DFT results

CoCr2O4 (space group F-43m) | MACE-MPA-0 (machine-learned potential) | cell volume per atom: 10.7 Å3/atom; vs measured: CoCr2O4 (Fd-3m): volume = 10.34 Å³/atom (diffraction)
Nb4V2C3 (space group C2/m) | PET-OMAD-S (machine-learned potential) | cell volume per atom: 12.8 Å3/atom
Ag3Ga5 (space group Amm2) | PET-OMat-S (machine-learned potential) | cell volume per atom: 18.1 Å3/atom
CsCl-type LuHg (space group Pm-3m) | PBE+D3(BJ) | cell volume per atom: 23.5 Å3/atom; vs measured: volume = 23.46 Å³/atom (diffraction)
ordered GaP0.4As0.6 (space group #160) | PBEsol | cell volume per atom: 21.6 Å3/atom
Au1 Rh1 Sn2 (space group #164) | BLYP | cell volume per atom: 22.8 Å3/atom
Ge1 Ni1 Pd1 Si1 (space group #6), +2% isotropic strain within the (100) plane | MACE-MPA-0 (machine-learned potential) | cell volume per atom: 14.6 Å3/atom
GeSi3O8 (space group C2), -2.4% biaxial strain in the (001) plane | rigid-ion Morse (force field) | cell volume per atom: 13.7 Å3/atom
lonsdaleite Si, +2.4% uniaxial strain parallel to [0001] | GFN1-xTB (tight binding) | cell volume per atom: 22.4 Å3/atom; vs measured: unstrained Si (Fd-3m): volume = 20.02 Å³/atom (298 K, diffraction)
face-centered cubic Co | revTPSS | cell volume per atom: 10.5 Å3/atom; vs measured: volume = 11.13 Å³/atom (diffraction)
B2 C1 Si1 Zn1 (space group #31) | PBEsol | cell volume per atom: 12.4 Å3/atom
C4 Nb1 Zr3 (space group #166), -2% isotropic strain within the (0001) plane | SevenNet-0 (machine-learned potential) | cell volume per atom: 12.4 Å3/atom
Al2 O6 Sc1 Y1 (space group #164), +2.4% isotropic strain within the (10-10) plane | CHGNet 0.3.0 (machine-learned potential) | cell volume per atom: 11.6 Å3/atom
Al2 B1 N3 (space group #71) | LDA | cell volume per atom: 7.2 Å3/atom
monoclinic Nb6C5 (space group C2/m), -1.2% biaxial strain in the (001) plane | PBEsol | cell volume per atom: 11.7 Å3/atom; vs measured: unstrained Nb6C5 (C2/m): volume = 12.00 Å³/atom (diffraction)
ordered Cd0.5Zn0.5PS3 (space group #5), -1% isotropic strain within the (001) plane | PET-OMat-S+D3(BJ) (machine-learned potential) | cell volume per atom: 20.3 Å3/atom